At the hybrid DFT (HSE06) level, Nb₃GeN in No. 63 shows a theoretical energy gap of 0.00 eV.

At the hybrid DFT (HSE06) level, BeCdGe₂Sb₄ in No. 82 shows a theoretical energy gap of 0.45 eV.

According to hybrid DFT (HSE06), BaTiF₆ in No. 166 has a theoretical energy gap of 6.71 eV.

According to hybrid DFT (HSE06), ZrSnO3 in Pbam has a theoretical energy gap of 3.20 eV.

At the HSEsol level, Cs12SrHg11Sb12Se36 in Cm shows a theoretical energy gap of 1.80 eV.

According to hybrid DFT (HSE06), MgBeSn₂As₄ in No. 82 has a theoretical energy gap of 1.23 eV.

When ZnSnO3 (R-3) is measured, the band gap is 3.7 eV (powder, optical absorption). At the hybrid DFT (HSE06) level, ilmenite-type ZnSnO₃ shows a theoretical energy gap of 3.43 eV.

According to r2SCAN0, Y₈Sc₇GaO₂₄ in No. 2 has a theoretical energy gap of 7.56 eV.

At the hybrid DFT (HSE06) level, K₂AsP₂ in No. 70 shows a theoretical energy gap of 1.48 eV.

When Bi2O3 (P21/c) is measured, the band gap is 2.8 eV (approximate). According to hybrid DFT (HSE06), bismite (Bi₂O₃) has a theoretical energy gap of 3.26 eV.

In experiments on ZnSnAs2 (I-42d), the band gap is 0.7 eV. At the HSEsol level, chalcopyrite ZnSnAs₂ shows a theoretical energy gap of 0.73 eV.

At the an optimally tuned hybrid with spin-orbit coupling level, alpha-Sr₃(PO₄)₂ shows a theoretical energy gap of 9.10 eV.

According to DFT (r2SCAN), Zr16In8CN8 in P3m1 (no spin) has a theoretical energy gap of 0.00 eV.

Experiment gives CaIn2O4 (orthorhombic, Pnma) a band gap of 3.88 eV (powder, diffuse reflectance). According to hybrid DFT (HSE06), CaIn₂O₄ in No. 174 has a theoretical energy gap of 3.40 eV.

According to r2SCANh, Ba2Cu2O3 in C2/m has a theoretical energy gap of 3.13 eV.

According to G0W0 with spin-orbit coupling, ZnSiF₆ in No. 148 has a theoretical energy gap of 11.36 eV.

At the r2SCAN+U level, ZnCo₃Fe₈O₁₆ in No. 8 shows a theoretical energy gap of 1.48 eV.

According to hybrid DFT (HSE06), Cu₂ZnGeTe₄ in No. 82 has a theoretical energy gap of 0.69 eV.

At the r2SCANh level, Cu₇AuGa₈O₁₆ in No. 12 shows a theoretical energy gap of 2.04 eV.

According to r2SCAN+rVV10, CuRhSnS₄ in No. 74 has a theoretical energy gap of 0.83 eV.

According to hybrid DFT (HSE06), La₂Te₂S in No. 36 has a theoretical energy gap of 1.85 eV.

At the DFT (r2SCAN) level, MnBe₈Si₇As₁₂P₄ in No. 1 shows a theoretical energy gap of 0.00 eV.

At the DFT (r2SCAN) level, Sr₂Ni₉Sn in No. 65 shows a theoretical energy gap of 0.00 eV.

According to DFT (r2SCAN), MgZnSn₂O₆ in No. 146 has a theoretical energy gap of 2.49 eV.

At the an optimally tuned hybrid with spin-orbit coupling level, Ba₃Zn₅In₂O₁₁ in No. 216 shows a theoretical energy gap of 4.00 eV.

According to DFT (r2SCAN), LuNi₄As₂ in No. 136 has a theoretical energy gap of 0.00 eV.

According to DFT (r2SCAN), Sr2InReO6 in P21/c has a theoretical energy gap of 0.10 eV.

According to HSE06 with spin-orbit coupling, Ca3Al2P4 in C2/c has a theoretical energy gap of 1.90 eV.

At the DD-r2SCANH with spin-orbit coupling level, Nb₃SI₃Br₄ in No. 156 shows a theoretical energy gap of 1.56 eV.

According to HSEsol, Cs₇NaPd₄I₂₄ in No. 8 has a theoretical energy gap of 1.36 eV.

At the DFT (r2SCAN) level, Li₃Ni₄Ga₂ in No. 164 shows a theoretical energy gap of 0.00 eV.

At the hybrid DFT (HSE06) level, matlockite-type BaClF in P4/nmm shows a theoretical energy gap of 6.81 eV.